Calculated properties

According to HSE06@PBE, a sheet of Mg4H2O5 [P-3m1] (1 layer) has a theoretical band gap of 4.2 eV.

At the HSE03 level, a 2D form of GeBi₂Se₄ [#160] (layer number N = 1) shows a theoretical band gap of 0.3 eV.

According to PW91, the (101̄0) surface plane of hafnium nitride (HfN) [#194] (10.9 Å thick film) has a theoretical band gap of 0.0 eV. Experiment gives bulk HfN (Fm-3m) a band gap of 0 eV (a metal, no gap).

According to r2SCAN, the (001) surface of diamond cubic Si [Fd-3m] (4.1 Å film, hydrogen-capped) has a theoretical band gap of 2.5 eV. Experiment gives bulk Si (diamond cubic, Fd-3m) a band gap of 1.12 eV (300 K, absorptance spectroscopy with Tauc analysis).